Simulation summary

As (Pm-3m) by optB88-vdW → electronic DOS g(E_F) 0.466 states/eV per atom, C44 25.56 GPa
CoPtSi4 (R-3m) by PET-OMat-S (machine-learned potential) → lowest optical-branch frequency at the BZ center (negative for an imaginary mode) 32.84 cm⁻¹
Ag2PdAl (P3m1), at 2.5 GPa by GGA-PBEsol → density of states within about 0.2 eV of the Fermi energy 0.368 states/eV per atom
KO3Cl (Pnma) by GGA-PBEsol → lowest optical-branch frequency at the BZ center (negative for an imaginary mode) 34.41 cm⁻¹, mean high-frequency relative permittivity 2.310, long-wavelength refractive index n_∞ averaged over polarisation directions 1.520 [observed: KO3Cl (monoclinic, P21/m): refractive index = 1.409 (at 589 nm, lower of two listed indices)]
cinnabar-type HgSe (P3221) by DFT-LDA → bulk modulus B 44 GPa [observed: HgSe (zinc blende, F-43m): bulk modulus = 51.6 GPa (high-pressure elastic constant measurement)]
ZrSi5N8 (Pm) by GGA-PBE → electron effective mass 1.10 m₀
ordered Cd0.5Hg0.5Se (P3m1), +0.75% uniaxial strain along [1-100] by PET-OMat-S (machine-learned potential) → strain-induced change in total energy 0.216 meV/atom, uniaxial stress (+ tensile, − compressive) 0.304 GPa
AgAl (P-6m2), -1% biaxial strain in the (0001) plane by GGA-PBEsol → volume per atom 16.0 A^3/atom [observed: unstrained AgAl (R-3m): volume = 17.18 Å³/atom (diffraction)]
Cr3SiO8 (Pmmm) by DFT-LDA → total magnetic moment per atom 0.50 μB/atom
ZnSnO2 (P2_1/m) by rev-vdW-DF2 → formation enthalpy -1.34 eV per atom
Co5Ni3Si2Ge2 (Pmm2) by GGA-PBE → formation enthalpy -0.29 eV per atom
HfMo2N3 (P-6m2) by WC → density of states within about 0.4 eV of the Fermi energy 0.411 states/eV per atom
ordered Mg0.25Cd0.25Zn0.5O (R3m) by GGA-PBEsol → volume per atom 12.8 A^3/atom
MnTe (Cmc2_1), +0.75% uniaxial strain along [010] by vdW-DF2 (remark: doubtful: the k-points may have missed a band edge, or a crossing of bands) → electron effective mass 1.74 m₀
MoCoSi (F-43m), -3% biaxial strain in the (001) plane, other dimensions held by GGA-PBEsol → average nearest-neighbor distance 2.330 angstrom, minimum distance from Co to its nearest neighbors 2.330 angstrom, distance from Co to its farthest first-shell neighbor 2.330 angstrom
ordered In0.5Ga0.5P0.5Sb0.5 (P3m1), -1.2% biaxial strain in the (0001) plane by GGA-PBEsol → calculated E_gap 0.00 eV